First-principles data

When Li$_3$Ru$_4$O$_8$ (R3m) is calculated with r²SCAN, the average volume per atom is 9.8 Å³ per atom. When cubic perovskite CaNiH$_3$ is calculated with r²SCAN, the lowest of the three principal plasma energies is 5.34 eV, the plasma frequency anisotropy ω$_p$,mid/ω$_p$,max along the principal axes is 1, the flat-surface solar absorptance is 38 %, the T$_{vis}$ (daylight, 200 nm thick film) is 5 %, the plasmonic quality factor −ε$_1$/ε$_2$ at 555 nm is 0.00 and the reflectance R at λ = 555 nm is 13 %. When CsGa$_2$SbTe$_2$ (P$\bar{4}$m2) is calculated with HSE06, the calculated energy band gap is 0.97 eV. When BiIn$_7$Sb$_2$Te$_6$ (C2) is calculated with r²SCAN, the ρ is 5.74 g/cm3, the energy relative to competing phases is 37 meV/atom and the cohesive energy E$_c$ is 2.72 eV/atom. We ran r²SCAN on Fe$_3$Pt$_2$ (I4/mmm) and found that its maximum local magnetic moment is 3.32 μB, its saturation magnetisation μ_0M_s is 1.74 T, its magnitude of the spin polarisation P at the Fermi energy is 54 % and its lowest energy among non-FM spin configurations, referenced to FM is 43 meV per magnetic atom. We ran r2SCAN+U+rVV10 on TaVO5 (Cc) and found that its G-modulus is 75 GPa and its elastic modulus is 188 GPa. When RuW$_2$Te$_4$ (P$\bar{1}$) is calculated with r2SCAN+rVV10, the average volume per atom is 25.2 Å³ per atom. We ran full matrix elements in PBEsol, on HSE06's bands on CsNdO$_2$ (P6$_3$/mmc) (carriers: electrons) and found that its full-matrix-element electron mobility is 43 cm² V⁻¹ s⁻¹. When Tl$_2$O (Fd$\bar{3}$m) is calculated with r²SCAN, the bulk modulus B$_0$ is 32 GPa. When the (11-20) surface of Ta2V3Si (P63/mmc) is calculated with r²SCAN, the electron work function is 3.72 eV. When K$_3$Y$_2$ScS$_6$ (C2) is calculated with r²SCAN, the magnetic moment per atom is 0.00 μ_B/atom. We ran r2SCAN+rVV10 on CsTl3Sn4S6 (P-1) and found that its formation energy is -0.61 eV/atom. We ran r²SCAN on Mn$_4$Co$_3$Ni (Im$\bar{3}$m) and found that its average volume per atom is 11.7 Å³ per atom. We ran r2SCAN+rVV10 on MgZr$_5$Sb$_2$ (P$\bar{4}$m2) and found that its bulk modulus B$_0$ is 100 GPa. When Th3P4-type Ti3N4 (I-43d) (carriers: holes) is calculated with PBEsol, with the gap widened to HSE06's, the ε$_∞$ (scissor-corrected to the HSE06 gap) is 16.1 and the static dielectric constant with the band gap corrected to the HSE06 value is 70.4. When ordered GeTe$_{0.75}$S$_{0.25}$ (R$\bar{3}$m) is calculated with r2SCAN+rVV10, the ρ is 5.44 g/cm3 and the energy relative to competing phases is 26 meV/atom. When Ir$_3$Si$_4$ (Pnma) is calculated with r²SCAN, the G-modulus is 109 GPa and the elastic modulus is 281 GPa. We ran HSE06 on CsB$_2$As$_4$ (I222) and found that its magnetic moment per atom is 0.00 μ_B/atom. We ran r2SCAN0 on K$_2$Hf$_3$O$_6$(O$_2$) (P2$_1$/m) and found that its calculated minimum direct band gap is 6.03 eV, its ρ is 6.46 g/cm3 and its energy relative to competing phases is 57 meV/atom. When Na$_2$O$_2$ (P6$_3$/mmc) is calculated with rev-vdW-DF2, the average volume per atom is 12.5 Å³ per atom. In the lab, Na2O2 (P-62m) shows a volume of 12.40 Å³/atom (diffraction). We ran r2SCAN0 on SrB$_2$O$_4$ (Pccn) and found that its static dielectric constant ε$_0$ is 6.2. We ran r²SCAN on Nd3Sc2Al3O12 (Ia-3d) and found that its bulk modulus B$_0$ is 166 GPa. We ran r2SCAN+rVV10 on ordered Mg$_{0.75}$Cd$_{0.25}$Po (I$\bar{4}$2m) and found that its bulk modulus B$_0$ is 34 GPa. We ran HSE06 on KGa$_5$SnP$_6$ (R3m) (temperature: 300) and found that its phonon thermal conductivity in the direction of highest conductivity at 300 K from HSE06 Boltzmann transport calculations is 18.35 W m-1 K-1, its mean lattice contribution to the thermal conductivity at 300 K with all elements monoisotopic (Boltzmann equation, HSE06) is 13.96 W m-1 K-1, its Γ$_{4ph}$/Γ$_{total}$ of heat-carrying modes (300 K, BTE, HSE06) is 13.4 %, its HSE06 BTE mean free path Λ$_{50}$ at 50% thermal conductivity accumulation at 300 K is 60.8 nm, its lattice thermal conductivity along the a axis at 300 K from the Boltzmann transport equation with HSE06 is 18.35 W m-1 K-1 and its b-axis lattice thermal conductivity at 300 K (HSE06, phonon BTE) is 18.35 W m-1 K-1. When V$_2$W$_3$O$_{14}$ (P2$_1$/c) is calculated with r2SCAN+U, the average volume per atom is 14.0 Å³ per atom. We ran r²SCAN on olivine Fe$_2$GeS$_4$ and found that its magnetic moment per atom is 0.00 μ_B/atom. We ran Boltzmann equation in r2SCAN+rVV10 on K$_2$AuBi (Cmcm) (temperature: 300) and found that its mean relative phonon linewidth at 300 K (BTE, r2SCAN) is 13.81 %. We ran HSE06 on La$_2$Th$_3$O$_9$ (I$\bar{4}$m2) and found that its electronic dielectric constant is 4.08, its lowest optical phonon frequency at Γ is 52 cm^-1 and its frequency of the highest optical mode at the Γ point (LO–TO splitting included) is 596 cm^-1. We ran r²SCAN on Ru$_2$B$_3$ (P6$_3$/mmc) and found that its ρ is 8.33 g/cm3, its energy relative to competing phases is -28 meV/atom, its cohesive energy E$_c$ is 6.59 eV/atom and its density of states at the Fermi energy is 0.19 per eV per atom. In experiments on Ru2B3 (P63/mmc), the density is 8.32 g/cm³ (hexagonal, theoretical density from lattice). When CsIr$_2$As$_2$ (I4/mmm) is calculated with r²SCAN, the magnetic moment per atom is 0.00 μ_B/atom. We ran r2SCAN+rVV10 on Al$_4$SnSb$_2$Te (I$\bar{4}$) (temperature: 300) and found that its lattice contribution to the thermal conductivity at 300 K, maximized over direction (Boltzmann equation, r2SCAN functional) is 27.07 W m-1 K-1, its r2SCAN-BTE orientationally averaged lattice thermal conductivity at 300 K in the isotopically pure limit is 27.41 W m-1 K-1, its r2SCAN BTE 4ph share of heat-carrying phonon scattering at T = 300 K is 13.9 %, its thermal-conductivity-weighted median phonon mean free path at 300 K from r2SCAN BTE calculations is 257.7 nm, its κ$_{ph}$,a (300 K, r2SCAN BTE) is 27.07 W m-1 K-1 and its b-axis lattice thermal conductivity at 300 K from the Boltzmann transport equation with r2SCAN is 27.07 W m-1 K-1. When Ti$_2$Nb$_2$W$_2$Zn (I4mm) is calculated with LDA, the average volume per atom is 15.6 Å³ per atom.